First-principles data

Compound; Space group; Case; Functional; Mean atomic volume [Å³/atom]; measured
SrAgLaIn; P4mm; -; SCAN+rVV10; 30; -
CdHgTe2; P-4m2; 2 + 2 superlattice; PBEsol; 34; -
Cu₂SnS₃; Cc, no. 9; -; HISS; 20; volume = 20.11 Å³/atom (diffraction)
InGa₃Al₂Sb₆; Cm, no. 8; -; HSE06; 30; -
Sr₄ZnAu; P4/mmm, no. 123; -; r2SCAN; 38; -
Nb2BAs; P63/mmc; -; PBEsol; 15; -
YTaSbO; P4/nmm, no. 129; -; PBEsol; 19; -
RaAs₂O₆; P3̄1m, no. 162; -; r2SCAN; 14; -